With r2SCAN meta-GGA, we obtain for Na1 Sn1 Tl2 in Fm-3m a ρ of 8.17 g/cm^3, an E_coh of 2.21 eV/atom and a total density of states (TDOS) at EF of 0.399 per eV per atom. With r2SCAN meta-GGA, we obtain for Ga1 Os3 U2 in P63/mmc a ρ of 17.74 g/cm^3, a formation energy with respect to competing phases of 23 meV/atom, an E_coh of 6.60 eV/atom and a total density of states (TDOS) at EF of 1.12 per eV per atom. Calculations on Li1 Se3 Sn2 in Cmcm with r²SCAN+rVV10 yield a ρ of 5.59 g/cm^3, a formation energy with respect to competing phases of 27 meV/atom, an E_coh of 3.46 eV/atom and a total density of states (TDOS) at EF of 0.31 per eV per atom. With r2SCAN meta-GGA, we obtain for Ac3 Al1 Li1 S7 in P63 a magnetization M of 0.0 Bohr magnetons per atom. Calculations on CaPbBr4 in P21/c with r²SCAN, averaged at 300 K yield an average hole effective mass of 0.84 m₀. With r2SCAN meta-GGA, we obtain for MgPd2Sn in Fm-3m a second-largest principal plasma energy ħω_p as a fraction of the largest of 1. With a learned potential, harmonic, on a structure that the potential relaxed and DFT didn't, we obtain for Bi2 In3 in I4/mmm a wavenumber of the lowest-lying q = 0 optical phonon computed with an ML potential (negative for an unstable mode) of 19 1/cm, an ω_max(Γ) (MLIP, no LO-TO splitting) of 136 1/cm, a minimum phonon frequency over cell-doubling q-points with a machine-learned interatomic potential (negative values denote imaginary frequencies) of -16 1/cm, an imaginary soft-mode frequency from an ML potential (most negative value, 0 if none) of -18 1/cm and a maximum phonon frequency (machine-learning potential) of 150 1/cm. With HSE06 hybrid DFT, we obtain for O4 Y2 in C2/m a volume of 13 Å^3/atom. Measurements on O4 Y2 (P21/c) find a volume of 17.16 Å³/atom (diffraction).